DFT results

Crystal & Symmetry & Case & Functional & Remark & Result & experiment \\
\hline
TaHfK$_{2}$O$_{6}$ & P4/mmm & 33% unlike-species pairs, P4/mmm ordering & PBEsol & - & DOS near E$_{F}$ (about ±0.4 eV) 0.517 states/eV per atom; E − E(Fm-3m ordering) 20.45 meV atom⁻¹ & - \\
Ru2PtNiAl4 & P4mm & - & LDA & - & DOS near E$_{F}$ (about ±0.2 eV) 0.400 states/eV per atom & - \\
Ni$_{2}$Mo$_{3}$Nb$_{3}$ & P4mm & - & PBEsol & without LO-TO splitting & highest optical phonon frequency at Γ 263 cm-1 & - \\
Pd$_{9}$Fe$_{2}$Mg & I4/mmm & 56% unlike-species pairs, I4/mmm ordering & N12 & doubtful: it includes the strain energy of another functional's geometry & E − E(P4/mmm ordering) 2.194 meV atom⁻¹ & - \\
CmO$_{2}$ & Fm-3m & - & HSE03 & doubtful & theoretical electronic band gap 0.0 eV & - \\
VNbLaSi$_{2}$C & P4/mmm & - & r2SCAN & - & theoretical electronic band gap 0.0 eV & - \\
Bi$_{2}$O$_{2}$Se & I4/mmm & - & PBEsol+D3(BJ) & doubtful: it includes the strain energy of another functional's geometry & E$_{form}$ -1.1 eV atom⁻¹ & formation enthalpy -437.7 kJ/mol, or -0.9072 eV/atom (298 K, temperature dependence of measured decomposition pressure) \\
Pb$_{2}$IrCa & Cmcm & -1% (001) biaxial strain & PBEsol & - & DOS near E$_{F}$ (about ±0.2 eV) 0.508 states/eV per atom; ΔE vs. the undeformed cell 1.187 meV atom⁻¹; average in-plane normal stress (+ tensile, − compressive) -0.773 GPa & - \\